Calculated properties

crystal, space group, system, functional, remark, volume [Å³ per atom], lab value
Hf₄CrC₂N₃, "I4mm, #107", -, r²SCAN, not the ground state, 11.5, -
C₂H₅NO₂, "P1, #1", at 4 GPa, PBEsol+D3(BJ)-ATM+SOC, -, 6.6, "C2H5NO2 (P1) at ambient pressure: volume 7.68 Å³/atom (100 K, diffraction)"
ZrTiO4, I41md, at 3 GPa, PET-OMAD-S+D3(BJ) (machine-learned potential), -, 11.2, -
PdZn, "Pmmn, #59", -, rev-vdW-DF2, -, 14.7, PdZn (P4/mmm): volume 14.06 Å³/atom (diffraction)
Cd₂Hg₃ZnS₆, "Cm, #8", at 2 GPa, r²SCAN, -, 24.0, -
U3RuRh2Sn3, P-6, +0.5% biaxial strain in the (0001) plane, MACE-MPA-0 (machine-learned potential), -, 21.0, -
CaFe₂Si₂, "I4/mmm, #139", -1% uniaxial strain along [001], PET-OMat-S (machine-learned potential), -, 15.3, -
TiCdMg2, P4/mmm, -, HSE, -, 19.7, -
InF3, Pm-3m, -, PET-OMAD-S (machine-learned potential), -, 17.8, InF3 (R-3c): volume 15.19 Å³/atom (diffraction)
NpRu2, Fd-3m, -, r²SCAN, doubtful, 17.6, volume 17.20 Å³/atom (diffraction)
cubic SnO₂, "Pa3̄, #205", -, SOGGA11, -, 11.2, SnO2 (P42/mnm): volume 11.97 Å³/atom (diffraction)
Ca₂RhPt₃, "R3̄m, #166", -, HSE, -, 18.3, -
ScBi₂Sb, "Cmc2₁, #36", -, AM05, -, 27.0, -
Pt₃Cu₄, "R3m, #160", -1.5% biaxial strain in the (10-10) plane, PET-OMAD-S (machine-learned potential), -, 12.9, -
HfS2, Pnma, -, GGA-PBEsol, -, 17.2, -
Pt₃Ni₅Ge₃Si₅, "Cm, #8", at 3 GPa, GGA-PBEsol, -, 13.3, -